Simulation summary

KLiTi4O8 (F-43m, no. 216) by MACE-MPA-0 (machine-learned potential) (remark: without LO-TO splitting) -> highest zone-center phonon frequency 700 cm-1
InAl3C3 (P-6m2) by PET-MAD-S 1.6 (machine-learned potential) (remark: without LO-TO splitting) -> highest zone-center phonon frequency 735 cm-1
h-BN-type magnesium monoxide, -2.4% biaxial strain in the (11-20) plane, other dimensions held by rigid-ion Morse (force field) (remark: without LO-TO splitting) -> highest zone-center phonon frequency 669 cm-1; vs expt.: unstrained MgO (rocksalt, Fm-3m): highest zone-centre phonon = 396 cm⁻¹ (single crystal, 300 K, infrared spectroscopic ellipsometry)
AuScSe2 (P3m1, no. 156) by SevenNet-0 (machine-learned potential) (remark: doubtful: it relaxed to a cell whose proportions differ from the given one's by over 8%; without LO-TO splitting) -> highest zone-center phonon frequency 268 cm-1